| formula | space group | case | theory | remark | result | measured |
|---|---|---|---|---|---|---|
| Ta2GaC MAX phase | P63/mmc | +2.4% biaxial strain in the (0001) plane | r²SCAN | - | DOS near E_F (about ±0.2 eV) 0.403 states/eV per atom; strain energy per atom 14.98 meV per atom; average in-plane normal stress (+ tensile, − compressive) 6.645 GPa | - |
| Cd2Zn2S3Se | Cmm2, No. 35 | +3.6% uniaxial strain along [010], other dimensions held | r²SCAN | - | calculated energy band gap 1.50 eV | - |
| LiMgP | F-43m, No. 216 | on the lattice of LiMgAs | SCAN0 | - | calculated min. direct gap 3.795 eV | - |
| CaSn2 | Fd-3m | - | r2SCAN+SOC | doubtful | DOS near E_F (about ±0.2 eV) 0.090 states/eV per atom | - |
| Cd6TeS4Se | Cm, No. 8 | - | GGA-PBEsol | - | V/N 26.6 Å³/atom | - |
| ZrAuGa | F-43m, No. 216 | - | r2SCAN+rVV10 | - | hole conductivity effective mass (directional harmonic mean) 0.557 m_0 | - |
| bixbyite In2O3 | - | +1.2% biaxial strain in the (001) plane | GGA-PBEsol | doubtful | average high-frequency dielectric constant 4.982; direction-averaged n(0) 2.232 | unstrained In2O3 (Ia-3): electronic permittivity = 4.08 (single crystal); unstrained In2O3 (cubic, Tl2O3 type, Ia-3): refractive index = 2.08 (at 589.3 nm) |
| ZrPt2SSe5 | P3m1, No. 156 | +2.25% uniaxial strain along [0001], other dimensions held | HSE06+D3(BJ) | - | DOS near E_F (about ±0.2 eV) 0.089 states/eV per atom; strain energy per atom 1.584 meV per atom; uniaxial normal stress (compression negative) 1.093 GPa | - |
| A15 Zr3Au | Pm-3n | - | OFR2 | - | DOS near E_F (about ±0.2 eV) 1.012 states/eV per atom | - |
| Bi2AsSe2 | C2/m, No. 12 | - | PBEsol0 | - | calculated energy band gap 0.92 eV | - |
| Zn5NiO6 | C2/m | - | rigid-ion Morse (force field) | - | arithmetic mean of the Voigt and Reuss shear moduli 114.3 GPa; Young's modulus (Voigt–Reuss–Hill average) 286.0 GPa; ν (Hill average) 0.251; longitudinal wave velocity of the polycrystalline aggregate 6.843 km s⁻¹; speed of sound (shear waves, polycrystal) 3.946 km s⁻¹; Θ_D (elastic) 625.3 K | - |
| zinc-blende BeTe | - | - | GGA-PBEsol | - | incompressibility 60 GPa | bulk modulus = 66.8 GPa (zinc blende (B3), powder, 300 K) |
| MgAcSnBr | R-3m, No. 166 | - | HSE06+D3(BJ) | without LO-TO splitting | highest-frequency Γ mode without LO–TO splitting 257 1/cm | - |
| LaVO4 | P4/nbm | at 1.5 GPa | r²SCAN | - | V/N 13.2 Å³/atom | LaVO4 (P21/c) at ambient pressure: volume = 13.90 Å³/atom (293 K, diffraction) |
| Al3As2Sb | P3m1, No. 156 | - | RS-DDH | - | calculated min. direct gap 1.278 eV | - |
| α-SrSiO3 | - | - | GGA-PBEsol | - | V/N 14.8 Å³/atom | volume = 14.87 Å³/atom (293 K, diffraction) |
| GaAlNP | R3m, No. 160 | at 4 GPa | r²SCAN | - | ΔV/V -3.242 % | - |
| δ-AuSn | P63/mmc | -1% uniaxial strain along [0001] | HSE | - | DOS near E_F (about ±0.2 eV) 0.312 states/eV per atom; average band velocity magnitude at E_F 11.65 10⁵ m/s; strain energy per atom 1.089 meV per atom; uniaxial normal stress (compression negative) -1.324 GPa | - |
| Nb2MoPt | P4/mmm, No. 123 | on the lattice of Nb2MoCu | M06-SX | - | DOS near E_F (about ±0.2 eV) 0.581 states/eV per atom; average band velocity magnitude at E_F 5.975 10⁵ m/s | - |
| AuMgBi | P3m1 | - | GGA-PBEsol | - | incompressibility 48 GPa | - |
| Pb2Ge3C | Cm, No. 8 | at 2 GPa | r²SCAN | - | DOS near E_F (about ±0.2 eV) 0.112 states/eV per atom | - |
| V5Al | Cmmm, No. 65 | - | GGA-PBEsol | - | DOS near E_F (about ±0.2 eV) 0.982 states/eV per atom; arithmetic mean of the Voigt and Reuss shear moduli 64.58 GPa; Young's modulus (Voigt–Reuss–Hill average) 172.9 GPa; Drude ħω_p (rms average over x, y and z) 3.878 eV; direction-averaged ρλ 9.643 10⁻¹⁶ Ω m²; ν (Hill average) 0.339 | - |
| half-Heusler TiCoSb | F-43m | -1% uniaxial strain along [110] | HSE | - | calculated energy band gap 1.36 eV | - |
| YSeO3F | P21/m, No. 11 | +1.5% uniaxial strain along [100] | r2SCAN+D3(BJ)-ATM | - | strain energy per atom 1.715 meV per atom; uniaxial normal stress (compression negative) 2.207 GPa | - |